Simulation summary

1. Y4ZnGa3 (Pmm2), Li substituting for Ga (site 3 of 3), 1 in 12: DFT (PBEsol) electronic DOS in a window of about ±0.4 eV centered on the Fermi energy 1.030 states/eV per atom
2. fluorite-type PtIn$_2$: DFT-LDA electronic DOS in a window of about ±0.4 eV centered on the Fermi energy 0.428 states/eV per atom
3. Heusler TiCu$_2$Al: optB86b-vdW electronic DOS in a window of about ±0.4 eV centered on the Fermi energy 0.463 states/eV per atom
4. Fe2PtNi (I4/mmm), neutral Fe vacancy, 32-atom cell: r2SCAN meta-GGA electronic DOS in a window of about ±0.4 eV centered on the Fermi energy 0.595 states/eV per atom, spin polarisation of the electronic states near the Fermi level -58.05 %, maximum local spin moment 3.271 μ_B
5. Cs$_2$PbCrCl$_6$ (I4/m), Bi incorporated on the Pb sublattice ($\mathrm{Bi_{Pb}}$), substituted fraction x = 1/4: r2SCAN meta-GGA electronic DOS in a window of about ±0.4 eV centered on the Fermi energy 0.169 states/eV per atom, spin polarisation of the electronic states near the Fermi level 99.99 %, net magnetic moment of the simulation cell (spin only) 17 μ_B, maximum local spin moment 3.811 μ_B
6. YScZnIn (F-43m): HSE12 electronic DOS in a window of about ±0.4 eV centered on the Fermi energy 0.461 states/eV per atom
7. TaVGe (P$\bar{6}$2m): MS2 electronic DOS in a window of about ±0.4 eV centered on the Fermi energy 0.446 states/eV per atom, spin polarisation of the electronic states near the Fermi level -12.26 %, maximum local spin moment 1.312 μ_B
8. CaCuBN (P4/nmm), Cd incorporated on the Ca sublattice ($\mathrm{Cd_{Ca}}$), substituted fraction x = 1/8: rev-vdW-DF2 electronic DOS in a window of about ±0.4 eV centered on the Fermi energy 0.262 states/eV per atom
9. In$_6$N$_2$P$_3$Sb (Pm): OFR2 electronic DOS in a window of about ±0.4 eV centered on the Fermi energy 0.099 states/eV per atom
10. 2H-TaSe$_2$, Gd incorporated on the Ta sublattice ($\mathrm{Gd_{Ta}}$), substituted fraction x = 1/8: r2SCAN+D3(BJ) electronic DOS in a window of about ±0.4 eV centered on the Fermi energy 0.435 states/eV per atom, spin polarisation of the electronic states near the Fermi level 3.42 %, net magnetic moment of the simulation cell (spin only) 7.008 μ_B, maximum local spin moment 6.782 μ_B
11. MgZrCo (Cmcm), neutral Zr vacancy ($\mathrm{V_{Zr}}$), 36-atom simulation cell: HSE06 hybrid DFT electronic DOS in a window of about ±0.4 eV centered on the Fermi energy 0.466 states/eV per atom, spin polarisation of the electronic states near the Fermi level -0.52 %, maximum local spin moment 1.747 μ_B
12. Ta4AlC3 (P63/mmc), Pd substituting for Ta (6-fold site), 3.12% Pd: DFT-LDA electronic DOS in a window of about ±0.4 eV centered on the Fermi energy 0.307 states/eV per atom
13. Ta2NbFe8Ga (P3m1): SOGGA11 (remark: doubtful) electronic DOS in a window of about ±0.4 eV centered on the Fermi energy 1.307 states/eV per atom, spin polarisation of the electronic states near the Fermi level -0.84 %, maximum local spin moment 1.091 μ_B
14. VRh$_6$Ga (P4/mmm), neutral Rh vacancy ($\mathrm{Vac_{Rh}}$) (next to 2 Ga, 8 Rh and 2 V), 32-atom simulation cell: SG4 electronic DOS in a window of about ±0.4 eV centered on the Fermi energy 0.971 states/eV per atom
15. Ca2MgZn4Al3 (P-4m2), neutral Ca-on-Al antisite (5-fold site), 30-atom cell: HSE06 hybrid DFT electronic DOS in a window of about ±0.4 eV centered on the Fermi energy 0.369 states/eV per atom
16. CsCo2Se2 (I4/mmm): DFT (PBEsol) electronic DOS in a window of about ±0.4 eV centered on the Fermi energy 0.852 states/eV per atom, spin polarisation of the electronic states near the Fermi level 24.98 %, maximum local spin moment 0.783 μ_B [experiment: ordered moment = 0.52 μB (single crystal, for Co, SQUID-VSM magnetisation)]